{"formula": "Hf3GaN", "sg": "Pm-3m", "xc": "r²SCAN", "mass per unit volume [g/cm³]": 12.26, "cohesive energy (E_coh) [eV/atom]": 6.17, "D(E_F) [per eV per atom]": 0.566}
{"formula": "beta-VTeO4", "measured": "volume 12.78 Å³/atom (diffraction)", "xc": "r²SCAN", "atomic volume [Å³ per atom]": 13.5}
{"formula": "SrZr(BO3)2", "sg": "R-3, no. 148", "xc": "HSE", "calculated E_gap [eV]": 6.49}
{"formula": "TiGeTe", "sg": "Immm", "xc": "r2SCAN+rVV10", "modulus of elasticity in shear [GPa]": 56, "Young's modulus E [GPa]": 138}
{"formula": "LiCaFeN2", "sg": "C2/m, no. 12", "xc": "r²SCAN", "mass per unit volume [g/cm³]": 3.17, "cohesive energy (E_coh) [eV/atom]": 4.24}
{"formula": "AgVAs2S6", "sg": "P1", "xc": "HSE", "calculated E_gap [eV]": 1.82}
{"formula": "Na2Pb3S4", "sg": "C2/m, no. 12", "xc": "r2SCAN+rVV10", "mass per unit volume [g/cm³]": 5.44, "energy above the convex hull of competing phases [meV/atom]": 40, "cohesive energy (E_coh) [eV/atom]": 3.48}
{"formula": "(001)-oriented BaPt5Ge2 surface", "sg": "Immm, no. 71", "xc": "r²SCAN", "surface energy per unit area [J/m^2]": 1.07}
{"formula": "Fe3Co4Ga", "sg": "P4/mmm, no. 123", "xc": "r²SCAN", "ΔH_f [eV/atom]": -0.24}
{"formula": "GdZnIn", "sg": "P63/mmc, no. 194", "xc": "r²SCAN", "incompressibility [GPa]": 68}
{"formula": "(010)-oriented Ti4MoCo surface", "sg": "Cmmm, no. 65", "xc": "r²SCAN", "surface energy per unit area [J/m^2]": 1.74}
{"formula": "fluorite-type AuGa2", "xc": "r²SCAN", "ΔH_f [eV/atom]": -0.22}
{"formula": "Zr2RuAl3", "sg": "P63/mmc", "xc": "r²SCAN", "maximum local magnetic moment [μB]": 0.17, "magnetisation μ_0M [T]": 0.06, "Fermi-level spin polarization magnitude [%]": 46, "FM stabilisation energy against the most favourable competing order [meV per magnetic atom]": 7}
{"formula": "rutile PbO2", "xc": "derived from r2SCAN and from the RPA on formation and cohesion (on r2SCAN's orbitals)", "absolute difference between the RPA and DFT formation energies [eV/atom]": 0.024}
{"formula": "BaSm2CoO5", "sg": "Immm, no. 71", "xc": "PBEsol+DMFT at 600 K", "remark": "4f levels left out", "smaller of the magnetic-ion shares of the valence and conduction band edge states in DMFT, taken as 0 when no gap exists or a wide band sets it [%]": 21}
{"formula": "(211)-oriented half-Heusler LiMgAs surface", "xc": "r²SCAN", "remark": "perhaps lowered by a distortion", "surface energy per unit area [J/m^2]": 0.08}
{"formula": "Ba3Al2P4", "sg": "Pnma, no. 62", "xc": "diffusion Monte Carlo on cohesion (with LDA's fixed nodes, against r2SCAN)", "diffusion Monte Carlo correction to the cohesive energy [eV/atom]": -0.08}
{"formula": "Mn2Pd3Sn", "sg": "C2/m", "case": "(101) surface", "xc": "r²SCAN", "surface energy per unit area [J/m^2]": 1.33}
{"formula": "Ta6Mo5Fe", "sg": "Immm", "xc": "r²SCAN", "incompressibility [GPa]": 227}
{"formula": "LaAu", "sg": "Pnma, no. 62", "xc": "r²SCAN", "net spin moment [μB per atom]": 0.00}
{"formula": "La3Al2Ge2", "sg": "Immm", "xc": "r²SCAN", "modulus of elasticity in shear [GPa]": 46, "Young's modulus E [GPa]": 112}
{"formula": "Mn2FeAl3", "sg": "P4/mmm, no. 123", "xc": "r²SCAN", "ΔH_f [eV/atom]": -0.28}
{"formula": "CsCrV2O7", "sg": "P2/c", "xc": "r²SCAN", "remark": "the magnetic order is undecided", "net spin moment [μB per atom]": 0.27}
{"formula": "Y3Cu9Al2", "sg": "Immm, no. 71", "xc": "r²SCAN", "remark": "the crystal is unstable", "energy released in the reaction with solid sulfur [eV per S atom]": 4.99}